Computed values

compound & space group & system & experimental value & method & remark & mean atomic volume [A^3/atom] \\
\hline
LaNi2Ga5 & Immm & - & - & r2SCAN+rVV10 & - & 17 \\
Hf1 Zr2 & P6/mmm, hexagonal & - & - & TM & - & 22 \\
AgInTe2O8 & C2/m & +1.5% biaxial strain in the (001) plane & - & PET-MAD-S 1.6 (machine-learned potential) & doubtful: it relaxed to a cell whose proportions differ from the given one's by over 8% & 16 \\
Al1 V3 & P4/mmm, tetragonal & - & - & hybrid DFT (HSE06) & - & 14 \\
C2 Hf1 Mo1 & P6$_3$/mmc, hexagonal & - & - & PET-MAD-S 1.6 (machine-learned potential) & - & 11 \\
Al1 Ga2 In3 P6 & C222, orthorhombic & - & - & PET-OMAD-S (machine-learned potential) & - & 23 \\
Ag2 Fr1 Rb1 Te2 & P$\bar{3}$m1, trigonal & 3 GPa & - & hybrid DFT (HSE06) & - & 33 \\
Hf1 Mg1 Rh4 Zn2 & P4/mmm, tetragonal & - & - & DFT (r2SCAN) & - & 15 \\
C1 Mo2 N3 Ta2 & Pmm2, orthorhombic & - & - & DFT (r2SCAN) & - & 11 \\
Ge1 O4 Si1 & I4$_1$md, tetragonal & -2% [110] uniaxial strain & - & DFT (PBEsol) & - & 9 \\
Al1 Ga1 S1 Se1 & P3m1, trigonal & -2% equibiaxial strain in (0001) & - & PBEsol+D3(BJ) & - & 21 \\
Al1 Sb1 & P6$_3$/mmc, hexagonal & -1% equibiaxial strain in (0001) & unstrained Al1 Sb1 (F-43m): volume = 28.86 Å³/atom (diffraction) & rMS-RPBEl & - & 23 \\
Mg3La3AlGa2Si3 & C2 & - & - & DFT (r2SCAN) & - & 24 \\
cubic Cu$_3$N & - & -1.5% [111] uniaxial strain & unstrained Cu3N (Pm-3m): volume = 13.87 Å³/atom (diffraction) & r2SCAN+rVV10 & - & 13 \\
Al2 As3 In2 P1 & P$\bar{4}$m2, tetragonal & +1% equibiaxial strain in (110) & - & r2SCAN+D4 & - & 25 \\
Ca2 Pb1 Se3 Sr1 Te1 & Pm, monoclinic & - & - & DFT (PBEsol) & - & 29 \\